1. monoclinic Ca3BiP (calcium bismuth phosphide) in #15: r²SCAN+rVV10 volume 31.2 Å³/atom
2. hexagonal TiH2I3 in #194: r²SCAN+U+rVV10 volume 31.1 Å³/atom
3. trigonal LaHfTaO6 (lanthanum hafnium tantalum oxide) in #163: r²SCAN volume 14.3 Å³/atom
4. SrLa2Ga4 in Immm: r²SCAN volume 27.0 Å³/atom
5. orthorhombic MgNi2O4 (magnesium nickel oxide) in #62: r²SCAN+U volume 8.9 Å³/atom
6. tetragonal LaPdCuAs2 (lanthanum palladium copper arsenide) in #119: r²SCAN volume 19.2 Å³/atom
7. tetragonal intermetallic Sc4In in #139: r²SCAN volume 24.3 Å³/atom
8. orthorhombic K2LiMnBr5 (potassium lithium manganese bromide) in #36: r²SCAN+U+rVV10 volume 29.1 Å³/atom
9. tetragonal NaBiWTeO8 in #82: r²SCAN volume 13.4 Å³/atom
10. monoclinic NiIr2F8 (nickel iridium fluoride) in #12: r²SCAN+U volume 11.7 Å³/atom
11. triclinic C23H16 in #2: r²SCAN+rVV10 volume 9.3 Å³/atom; vs measured: volume 9.84 Å³/atom (296 K, diffraction)
12. triclinic RbHg2ScF8 (rubidium mercury scandium fluoride) in #2: r²SCAN volume 16.8 Å³/atom